PET-MAD-S 1.6 (machine-learned potential) gives tetragonal lanthanum yttrium scandium antimonide La3YSc4Sb4 (space group #107) ([001]–[100] shear strain: +1.8%) an energy relative to the unstrained cell of 0.776 meV/atom and a shear stress of 0.492 GPa.
MACE-MPA-0 (machine-learned potential) gives TeO3 (space group Pnna) a volume of 13.7 Å³ per atom. Experiment gives TeO3 (R-3c) a volume of 11.35 Å³/atom (diffraction).
DFT-PBEsol predicts that tetragonal AlIn2As2Sb (space group #119) has a bulk modulus of 55 GPa.
DFT-r2SCAN gives orthorhombic mercury cadmium tin telluride HgCd2Sn2Te5 (space group #44) a calculated band gap of 0.00 eV.
DFT-r2SCAN gives trigonal ordered Cs1.5Rb0.5NaAs (space group #156) (in the unit cell of Cs3RbNa2P2) a lowest optical phonon at the zone centre (negative if imaginary) of 36.33 cm⁻¹.
DFT-HSE06 gives Ba2AlBiO6 (space group Fm-3m) a calculated band gap of 1.19 eV.
DFT-PBEsol gives orthorhombic MgCd5S4Te2 (space group #25) an electron effective mass of 0.11 electron masses.
B3PW91 predicts that orthorhombic ordered CdS0.5Te0.5 (space group #31) (at 1.5 GPa) has a calculated smallest direct gap of 1.590 eV.
DFT-r2SCAN gives Cu2HgTiSSe3 (space group Cm) a volume of 22.5 Å³ per atom.
WC gives CuAuIn4 (space group P4/mmm) a formation energy of -0.07 eV per atom.
DFT-HSE06 predicts that rhombohedral zinc silicide Zn2Si (space group #166) has a formation energy of 0.26 eV per atom.
DFT (LDA) predicts that tetragonal Ca-Mn-Sn compound CaMn2Sn2 (space group #139) has a volume of 20.6 Å³ per atom.